{"compound": "In2Al3As4Sb", "space_group": "R3m", "method": "r2SCAN", "reciprocal of the direction-averaged inverse hole effective mass [m₀]": 0.201}
{"compound": "TaB (tantalum monoboride)", "space_group": "Cmcm", "method": "PET-MAD-S 1.6 (machine-learned potential)", "remark": "without LO-TO splitting", "maximum zone-center phonon frequency (no LO-TO splitting) [cm⁻¹]": 634}
{"compound": "Ba2SeH2", "space_group": "I4/mmm", "system": "under biaxial strain of +1% in the (100) plane", "method": "r2SCAN+D3(BJ)", "strain energy [meV per atom]": 1.275, "mean in-plane stress σ∥ (positive = tensile) [GPa]": 0.844}
{"compound": "Ca2ZrSnN4", "space_group": "P2/m", "method": "PBEsol", "lowest zone-center optical phonon frequency (negative if imaginary) [cm⁻¹]": 90.32}
{"compound": "Mg2Zn3CdSe2Te4", "space_group": "C2", "method": "vdW-DF2", "calculated smallest valence-to-conduction band gap at the same k-point [eV]": 0.678}
{"compound": "Ti2ZnGa", "space_group": "P4/mmm", "method": "r2SCAN+rVV10", "near-Fermi-level density of states (DOS, window half-width ≈ 0.2 eV) [states/eV per atom]": 0.827, "mean Fermi velocity ⟨vF⟩ [10⁵ m/s]": 2.910}
{"compound": "FeCu4In", "space_group": "F-43m", "method": "LDA", "remark": "not the ground state", "average volume per atom [Å3/atom]": 12.6}
{"compound": "InBNAs", "space_group": "R3m", "method": "PBEsol", "remark": "without LO-TO splitting", "maximum zone-center phonon frequency (no LO-TO splitting) [cm⁻¹]": 944}
{"compound": "AlB4N5", "space_group": "I-4m2", "system": "at 2.5 GPa", "method": "HSE06", "calculated smallest valence-to-conduction band gap at the same k-point [eV]": 5.103}
{"compound": "TiRh2", "space_group": "Cmmm", "system": "+1% biaxial strain in the (001) plane, other dimensions held", "method": "r2SCAN", "lowest zone-center optical phonon frequency (negative if imaginary) [cm⁻¹]": 93.81}
{"compound": "BaSi6N8O", "space_group": "Imm2", "method": "r2SCAN", "cell parameter a [angstrom]": 8.120, "b lattice parameter [angstrom]": 9.716, "c [angstrom]": 4.840, "calculated density [g/cm3]": 3.774, "mean distance to the closest neighbouring atom [angstrom]": 1.749, "shortest Ba–X distance (X in the first shell) [angstrom]": 2.808, "measured": "a = 8.063, b = 9.665, c = 4.831 Å (X-ray diffraction, on the paper's own axes)"}
{"compound": "Sr2HgO3", "space_group": "R-3m", "method": "PBEsol", "low-frequency dielectric constant": 10.8}
{"compound": "Cs4Cd2SnSi", "space_group": "Amm2", "method": "HSE06", "average volume per atom [Å3/atom]": 44.8}
{"compound": "SrCaCu2As2", "space_group": "P-3m1", "method": "PBEsol", "single-crystal elastic constant C33 [GPa]": 84.91, "single-crystal elastic constant C44 [GPa]": 39.74, "Voigt-Reuss-Hill Poisson ratio ν_VRH": 0.221, "longitudinal sound velocity vl (polycrystalline) [km/s]": 4.870, "transverse wave speed cT in a polycrystalline solid [km/s]": 2.915, "θD from the mean sound velocity [K]": 351.3}
{"compound": "Hf2H4Se3S", "space_group": "Cm", "method": "TASK", "electron effective mass [m₀]": 0.60}
{"compound": "KPF6 (potassium hexafluorophosphate)", "space_group": "R-3", "method": "optB88-vdW", "calculated band gap Eg [eV]": 7.34}
{"compound": "AgBiF4", "space_group": "I41/amd", "method": "PBEsol", "heat of formation [eV per atom]": -1.90}
{"compound": "RuPSe", "space_group": "P2_1/c", "method": "PET-OMat-S (machine-learned potential)", "remark": "without LO-TO splitting", "maximum zone-center phonon frequency (no LO-TO splitting) [cm⁻¹]": 375}
{"compound": "La2CuZn", "space_group": "Pmm2", "method": "PBEsol", "lowest zone-center optical phonon frequency (negative if imaginary) [cm⁻¹]": 58.53, "dimensionless electron–phonon coupling λel-ph": 0.856, "electron mean free path at 300 K [nm]": 2.530}
{"compound": "KRbAuBr3F", "space_group": "Pm", "method": "r2SCAN", "mean distance between the F site and its first-shell neighbors [angstrom]": 2.244}
{"compound": "Sr2MoWO6", "space_group": "P-1", "method": "PBEsol+DMFT", "largest screened d-shell local moment in the paramagnetic phase [μ_B]": 1.234, "highest instantaneous on-site magnetic moment of the d electrons [μ_B]": 2.033, "effective mass enhancement": 2.463}
{"compound": "Mn2FeAl3", "space_group": "P4/mmm", "method": "PBEsol", "single-crystal elastic constant C13 [GPa]": 134.4, "single-crystal elastic constant C33 [GPa]": 207.0, "single-crystal elastic constant C44 [GPa]": 140.0, "maximum spin magnetic moment on a single atom [μ_B]": 2.052, "Voigt-Reuss-Hill Poisson ratio ν_VRH": 0.255, "longitudinal sound velocity vl (polycrystalline) [km/s]": 7.245}
{"compound": "V4WC4", "space_group": "I4/m", "method": "LDA", "near-Fermi-level density of states (DOS, window half-width ≈ 0.2 eV) [states/eV per atom]": 0.506}
{"compound": "TiGe", "space_group": "Cmcm", "method": "r2SCAN", "heat of formation [eV per atom]": -0.63}
{"compound": "Sr8N4Se", "space_group": "F-43m", "method": "PBEsol", "remark": "doubtful", "electron effective mass [m₀]": 0.94}
{"compound": "BeCdO2", "space_group": "Pmn21", "method": "r2SCAN", "calculated band gap Eg [eV]": 1.70}
{"compound": "Tm2In", "space_group": "P6_3/mmc", "system": "at 4 GPa", "method": "r2SCAN", "near-Fermi-level density of states (DOS, window half-width ≈ 0.2 eV) [states/eV per atom]": 2.552, "spin polarization ratio near the Fermi energy [%]": -91.52, "maximum spin magnetic moment on a single atom [μ_B]": 1.572}
{"compound": "Hf2CSe", "space_group": "P63/mmc", "method": "BLYP", "near-Fermi-level density of states (DOS, window half-width ≈ 0.2 eV) [states/eV per atom]": 0.198}
{"compound": "zinc-blende ZnSe", "space_group": "F-43m", "system": "+3.6% shear strain between [110] and [001]", "method": "PBEsol on HSE06 bands + spin-orbit coupling", "isotropic average of the electron mobility at T = 300 K [cm²/(V s)]": 741.1, "p-type carrier mobility at 300 K (orientational average) [cm²/(V s)]": 96.36, "measured": "unstrained ZnSe (F-43m): electron mobility 540 cm²/(V s) (300 K, drift mobility, purest material), hole mobility 28 cm²/(V s) (298 K)"}
{"compound": "Sc4InGeC2", "space_group": "P-6m2", "method": "LDA", "remark": "doubtful: it includes the strain energy of another functional's geometry", "heat of formation [eV per atom]": -0.65}
{"compound": "Hf2Pd3Ag", "space_group": "P4mm", "system": "-0.5% uniaxial strain parallel to [001]", "method": "PBEsol+SOC", "near-Fermi-level density of states (DOS, window half-width ≈ 0.2 eV) [states/eV per atom]": 0.377}
{"compound": "Rb2K2CdP2", "space_group": "R-3m", "method": "PET-OMat-S (machine-learned potential)", "lowest zone-center optical phonon frequency (negative if imaginary) [cm⁻¹]": 44.86, "mean κ_lat (T = 300 K) [W/(m·K)]": 0.606, "κL perpendicular to c at 300 K [W/(m·K)]": 0.591, "lattice thermal conductivity in the c direction at 300 K [W/(m·K)]": 0.635, "average lattice thermal conductivity of the isotopically pure crystal at 300 K [W/(m·K)]": 0.607}